r2SCAN run on CoPdNi2Ge4 (space group Pm) (remark: doubtful: it includes the strain energy of another functional's geometry) finished: formation energy = -0.25 eV per atom
r2SCAN run on Zn5HgSe6 (space group #6), ε_biax = +2% in the (001) plane finished: hole mass (harmonic mean over directions) = 0.264 m_e, energy relative to the unstrained cell = 6.779 meV/atom, mean in-plane stress, positive in tension = 2.330 GPa
PBE run on ordered Cd0.25Zn0.75O (space group #156) finished: formation energy = -1.33 eV per atom
PET-MAD-S 1.6 (machine-learned potential) run on spinel zinc gallate, under uniaxial strain of +1.2% in the [111] direction finished: volume = 10.4 Å³ per atom
SevenNet-0 (machine-learned potential) run on Bi2ScAlO6 (space group P-6m2) finished: volume = 14.1 Å³ per atom
r2SCAN run on L12 trinickel aluminide, pressurized to 4 GPa finished: density of states within about 0.2 eV of the Fermi level = 0.568 states/eV per atom, mean Fermi velocity = 3.236 10⁵ m/s, spin polarisation near the Fermi level = -62.29 %, largest spin moment on one atom = 0.323 μB [expt.: Ni3Al (cubic Cu3Au type (L1_2), Pm-3m) at ambient pressure: ordered moment 0.075 μB (for Ni, magnetisation)]
Stillinger-Weber (force field) run on ordered Cd0.75Hg0.25S (space group #215), lattice parameters set to Cd3HgSe4 values finished: shear modulus (Hill average) = 32.43 GPa, Young's modulus (Hill average) = 78.48 GPa, elastic constant C11 = 80.41 GPa, elastic constant C12 = 27.47 GPa, elastic constant C44 = 37.14 GPa, Poisson's ratio (Hill average) = 0.210
PBE run on CsCl-type RbI (space group Pm-3m), +1% biaxial strain in the (001) plane finished: energy relative to the unstrained cell = 0.911 meV/atom, mean in-plane stress, positive in tension = 0.310 GPa
PET-OMAD-S (machine-learned potential) run on ZrSiGeC (space group R3m) finished: formation energy = -0.01 eV per atom
PBE run on ordered InTe0.25Se0.25S0.5, isolated sheet finished: lowest optical phonon at the zone centre (negative if imaginary) = 37.00 cm⁻¹
PBEsol run on AlScIn2O6 (space group #123) finished: volume = 11.4 Å³ per atom
r2SCAN run on HfS3, sheet, +1.6% biaxial strain in its plane finished: calculated band gap = 1.58 eV
PBEsol run on Co8NbW2Ti (space group #156) finished: formation energy = -0.14 eV per atom
PET-OMAD-S (machine-learned potential) run on GeSiN2O (space group #9), ε_biax = +1.5% in the (100) plane finished: energy relative to the unstrained cell = 4.723 meV/atom, mean in-plane stress, positive in tension = 3.734 GPa
LDA run on ordered NiIn1.25Ga0.75 (space group #215), lattice parameters set to Pt4In5Ga3 values finished: calculated band gap = 0.00 eV
GW (G₀W₀@PBE) run on fluorite CdF2 (space group Fm-3m), -2% biaxial strain in the (111) plane finished: calculated band gap = 5.37 eV [expt.: unstrained CdF2 (Fm-3m): band gap 8.0 eV (approximate value)]
PBEsol run on LaSmSb2Te2 (space group #99) finished: net magnetic moment = 0.87 μB per atom
HSE06@PBE run on ordered Ba0.5Sr0.5P2O6 (space group #10), sheared by +0.75% between the [100] and [010] axes finished: calculated band gap = 7.03 eV
PBEsol run on Al2GaN3 (space group #156) finished: lattice constant a = 3.124 Å, lattice constant c = 7.650 Å, density = 4.256 g/cm³, mean distance to the nearest neighbour = 1.901 Å
PBEsol run on ordered Hf0.25Zr0.75O2 (space group #166) finished: hole mass (harmonic mean over directions) = 0.703 m_e
PBE run on ordered Ge0.25Si0.75 (space group #31), ε_biax = +3% in the (010) plane finished: volume = 22.2 Å³ per atom
HSE06@PBE run on 14H-silicon carbide (space group #156), ε_biax = -3% in the (10-10) plane finished: calculated smallest direct gap = 3.857 eV [expt.: unstrained SiC (cubic, F-43m): smallest direct gap 6.0 eV (300 K)]
PBEsol run on ordered InAl0.5Ga0.5S3 (space group #146) finished: hole mass (harmonic mean over directions) = 0.646 m_e
PBE+D3(BJ) run on Mo2WTaS8 (space group #25) finished: density of states within about 0.4 eV of the Fermi level = 0.229 states/eV per atom